* monoclinic AgBi2CuCl8 [P2/c], (110) surface plane: r²SCAN surface energy σ 0.12 J/m²
* orthorhombic YAcSe3 [Cmcm]: r²SCAN+rVV10 density 6.41 g/cc, formation energy with respect to competing phases -7 meV/atom, cohesive energy of the solid 5.57 eV/atom
* monoclinic Tl3GeS3 [C2/m]: vdW-DF3-opt2 atomic volume 33.5 Å^3/atom
* trigonal Cr2ZrTe4 [P-3m1]: r²SCAN+rVV10 atomic volume 25.2 Å^3/atom
* orthorhombic Hf2Ti19Al39 [Pmmm], (010) surface plane: r²SCAN surface energy σ 1.92 J/m²
* cubic Ra3Ta4O12 [Im-3m]: r²SCAN magnetic moment 0.00 μB per atom
* Fe2Pd [Fd-3m]: r²SCAN shear modulus G 86 GPa, elastic modulus (E) 221 GPa
* triclinic NaY11Zr3TcO24 [P1]: HSE calculated smallest valence-to-conduction band separation at the same k-point 2.38 eV
* Sc4TaN4 [P3m1]: r²SCAN compression modulus 201 GPa
* rhombohedral TiTa4N3 [R-3m]: r²SCAN E_f -1.18 eV/atom
* cubic NiZnSb [F-43m], (111) surface plane: RPBE (remark: on the Zn side of (111), nearest to Ni) E_ads(dissociated CH4, adjacent fragments, RPBE) 1.26 eV
* monoclinic Sr4RhSn2O10 [P21/c]: r²SCAN E_f -2.35 eV/atom
* tetragonal Pt3Al [I4/mmm]: r²SCAN E_f -0.60 eV/atom [measured: Pt3Al (P4/mbm): formation enthalpy = -280 kJ/mol, or -0.7255 eV/atom (quoted from the de Boer 1988 and Pretorius 1991 compilations)]
* cubic Ba2TiGeO6 [Fm-3m], (210) surface plane: r²SCAN surface energy σ 0.83 J/m²
* Al3TaMo4O20 [P-1]: r²SCAN+U E_f -2.28 eV/atom
* orthorhombic CdS2 [Pnnm]: r²SCAN shear modulus G 22 GPa, elastic modulus (E) 59 GPa
* tetragonal AgBe2AlTe4 [I-4]: r²SCAN+rVV10 atomic volume 26.0 Å^3/atom
* corundum-type Mg4Nb2O9: r²SCAN stabilization energy due to electron self-trapping 0.58 eV, self-trapped electron level depth 1.68 eV, Nb-centered electron polaron level depth 1.68 eV
* orthorhombic Ba2UO5 [Pnma]: r²SCAN compression modulus 67 GPa
* orthorhombic Y8Bi7Te9 [Cmm2]: r²SCAN+rVV10 density 7.81 g/cc, formation energy with respect to competing phases 19 meV/atom, cohesive energy of the solid 4.36 eV/atom, N(E_F) 0.18 per eV per atom
* orthorhombic ordered Ge0.75Si0.25O2 [Cmmm]: evGW0 from r²SCAN evGW0 direct band gap 5.57 eV
* Ru2TiSi [Fm-3m]: r²SCAN+rVV10 E_f -0.98 eV/atom
* rhombohedral ordered Mg0.5Hg0.5Se [R-3m]: r²SCAN+rVV10 E_f -0.76 eV/atom
* Hf4TiN5 [R-3m], dilute O solute: r²SCAN E_sol(O_N) -4.25 eV, ΔH_sol(O on N site) at saturation 0.99 eV, volume change per O atom substituting for N 1.0 Å3